Calculated properties

Task: estimate the DFT-PBE result for rock salt niobium monocarbide (space group Fm-3m).
Answer: incompressibility 302 GPa
In experiments on NbC (Fm-3m), the bulk modulus is 296 GPa.

Q: What does DFT-PBEsol give for cubic boron arsenide (9 GPa)?
A: The incompressibility is 177 GPa.
In experiments on BAs (cubic, F-43m) at ambient pressure, the bulk modulus is 148 GPa.

Q: What does PET-OMat-S (machine-learned potential) give for Ni<sub>3</sub>Ti<sub>2</sub>S<sub>2</sub> (space group R-3m)?
A: The incompressibility is 131 GPa.

Q: What does DFT-PBEsol give for Ti3Ni2 (space group P-3m1)?
A: The incompressibility is 141 GPa.

Q: What does PET-OMAD-S (machine-learned potential) give for GaBAs<sub>2</sub> (space group P-4m2)?
A: The incompressibility is 92 GPa.

Task: estimate the DFT-PBEsol result for B1 cesium iodide.
Answer: incompressibility 10 GPa
When CsI (CsCl structure, Pm-3m) is measured, the bulk modulus is 12.9 GPa (298 K, from single-crystal elastic constants).

Task: estimate the MACE-MPA-0 (machine-learned potential) result for TaAlN<sub>2</sub> (space group P3m1).
Answer: incompressibility 225 GPa

Task: estimate the PBE+D3(BJ) result for Al<sub>2</sub>NP (space group R3m).
Answer: incompressibility 115 GPa

Task: estimate the DFT-PBE result for magnesia.
Answer: incompressibility 150 GPa
As measured, MgO (Fm-3m) has a bulk modulus of 160 GPa (periclase, single crystal, 298 K, adiabatic).

Q: What does DFT-PBEsol give for antifluorite Rb2Se (space group Fm-3m) (+0.75% biaxial strain in the (001) plane)?
A: The incompressibility is 15 GPa.

Task: estimate the PET-OMAD-S (machine-learned potential) result for Ba<sub>3</sub>PbF<sub>8</sub> (space group Pm-3m).
Answer: incompressibility 59 GPa

Q: What does PET-OMAD-S (machine-learned potential) give for In<sub>2</sub>PAs (space group P-4m2)?
A: The incompressibility is 59 GPa.

Q: What does DFT-PBEsol give for CaCuSe<sub>2</sub> (space group P4/mmm)?
A: The incompressibility is 57 GPa.

Q: What does PET-OMAD-S (machine-learned potential) give for AgCuAl (space group P3m1)?
A: The incompressibility is 111 GPa.

Task: estimate the DFT-PBEsol result for AlB2-type tantalum diboride (6 GPa).
Answer: incompressibility 344 GPa
In the lab, TaB2 (AlB2-type hexagonal, P6/mmm) shows a bulk modulus of 336.3 GPa (powder, equation of state from high-pressure X-ray diffraction).

Q: What does MACE-MPA-0 (machine-learned potential) give for ZnTeO<sub>4</sub> (space group P2/c)?
A: The incompressibility is 116 GPa.

Task: estimate the DFT-PBEsol result for AgCuRu (space group P3m1).
Answer: incompressibility 193 GPa

Task: estimate the PET-OMat-S (machine-learned potential) result for ZnHgSe<sub>2</sub> (space group P3m1).
Answer: incompressibility 47 GPa

Task: estimate the EAM (force field) result for CoAl<sub>3</sub> (space group P4/mmm).
Answer: incompressibility 87 GPa

Task: estimate the DFT-PBEsol result for YGa<sub>2</sub> (space group P6/mmm).
Answer: incompressibility 81 GPa

Q: What does PET-OMAD-S (machine-learned potential) give for Ta3NbC4 (space group Pm-3m)?
A: The incompressibility is 299 GPa.

Q: What does DFT-PBEsol give for gallium antimonide (uniaxial strain ∥ [001]: +3%)?
A: The incompressibility is 49 GPa.
In experiments on unstrained GaSb (F-43m), the bulk modulus is 55 GPa (crystalline).

Task: estimate the DFT-PBEsol result for Li<sub>2</sub>AuGe (space group F-43m).
Answer: incompressibility 72 GPa

Q: What does DFT-PBEsol give for K7NaS4 (space group P-43m)?
A: The incompressibility is 21 GPa.

Task: estimate the DFT-PBEsol result for Cd<sub>2</sub>SeTe (space group P-4m2).
Answer: incompressibility 46 GPa

Task: estimate the MACE-MPA-0 (machine-learned potential) result for TaNbRu<sub>2</sub> (space group P4/mmm).
Answer: incompressibility 202 GPa

Q: What does DFT-PBEsol give for AlB2-type lutetium diboride?
A: The incompressibility is 188 GPa.

Task: estimate the DFT-PBEsol result for Li2AuSn (space group F-43m) (at 16 GPa).
Answer: incompressibility 139 GPa

Q: What does DFT (LDA) give for Cs<sub>4</sub>I<sub>3</sub>Cl (space group Im-3m)?
A: The incompressibility is 18 GPa.

Q: What does DFT-PBEsol give for Na<sub>5</sub>Li<sub>3</sub>Te<sub>4</sub> (space group P-43m)?
A: The incompressibility is 22 GPa.

Task: estimate the GFN1-xTB (tight binding) result for Nb7Au (space group Im-3m).
Answer: incompressibility 123 GPa

Task: estimate the DFT-PBEsol result for nickel(II) selenide (space group P6<sub>3</sub>/mmc) (with the lattice vectors of NiS).
Answer: incompressibility 261 GPa